We ran r2SCAN0 on La4Cu6MnS10 [P-1] (on the r2SCAN structure) and found that its computed smallest direct band-gap energy Eg,dir is 3.41 eV.
As measured, NbIr (P4/mmm) has a bulk modulus of 301 GPa (CuAu type). We ran optB88-vdW on CuAu-type NbIr and found that its bulk modulus K is 261 GPa.
We ran rVV10 on orthorhombic YFeO3 [Pnma] and found that its E_form is -2.6 eV atom⁻¹.
When GdPd3 (Pm-3m) is measured, a = 4.092 Å (cubic AuCu3 type, 300 K, powder X-ray diffraction). When GdPd3 [Pm-3m] is calculated with r2SCAN0, the lattice parameter a is 4.105 angstrom.